Li2CdMn3O8 (R-3m, #166), neutral manganese self-interstitial (Mn_i), 28 atoms/cell; r2SCAN; cell spin magnetic moment 25 Bohr magnetons; maximum atom-resolved spin moment 4.129 Bohr magnetons
ordered LiTa0.5Nb0.5O3 (R3, #146), manganese on the lithium site (MnLi) (site 1 of 2), 1 in every 8 substituted; PBE0; calculated largest energy gap near the Fermi level 3.067 eV; calculated E_LUMO − E_HOMO 0.000 eV; cell spin magnetic moment 4.002 Bohr magnetons; maximum atom-resolved spin moment 4.518 Bohr magnetons
ordered Ge0.5SiSn0.5C (Cm, #8), boron on the silicon site (BSi), 1 in every 10 substituted; r²SCAN+D3(BJ)-ATM; mean density of states in a window of roughly ±0.4 eV centred on E_F 0.172 states/eV per atom
ordered LiCl0.5I0.5 (R-3m, #166); RPBE; calculated largest energy gap near the Fermi level 3.602 eV; calculated E_LUMO − E_HOMO 3.602 eV
ferroelectric lithium metaniobate (11-20) surface (R3c, #161), film 7.6 angstroms in thickness; LDA; electron affinity (EA) 4.74 eV [measured: LiNbO3 (R3c): electron affinity = 1.5 eV]
Sr2RuNbO6 (I4/m, #87); PBEsol; mean density of states in a window of roughly ±0.4 eV centred on E_F 0.298 states/eV per atom; near-E_F spin polarization -53.44 %; maximum atom-resolved spin moment 0.575 Bohr magnetons
Ti2InC (P63/mmc, #194), neutral missing titanium atom (VTi), 32 atoms/cell; PBEsol; mean radial shift ⟨Δr⟩ of the defect's first neighbours (negative if inward) 0.090 angstrom; maximum host-atom displacement Δr_max 0.090 angstrom
CoNiGe2 (010) surface (Pmc21, #26), film 5.9 angstroms in thickness; PBE; work function φ 4.35 eV
Al2AsSb (R3m); PBEsol; hole effective mass (harmonic mean over directions) 0.207 m₀
ordered AlSe0.5S0.5 (P63mc, #186), nanosheet, thickness of 2 layers; HSE06@PBE; calculated band gap E_g 2.41 eV
ordered In0.6Ga0.4As0.8Sb0.2 (Imm2, #44); MACE-MPA-0 (machine-learned potential); bulk modulus B_0 51 GPa
VMoN2 (P-6m2), neutral V vacancy, 32-atom cell, from the pure elements; LAK (remark: doubtful: it includes the strain energy of another functional's geometry); energy of formation 2.38 eV
Ga2AlPAs2 (11-20) surface (P3m1, #156), film 4.0 angstroms in thickness; r2SCAN; ionisation energy 5.77 eV
HfNb5N6 (P-6m2, #187); MACE-MPA-0 (machine-learned potential); bulk modulus B_0 343 GPa
L12 Ni3Fe (Pm-3m, #221); PBEsol; volume per atom 10.6 Å^3/atom [measured: volume = 11.14 Å³/atom (diffraction)]
delafossite silver gallate (11-20) surface (R-3m, #166), film 7.5 angstroms in thickness; r2SCAN; surface energy γ 1.15 J m⁻²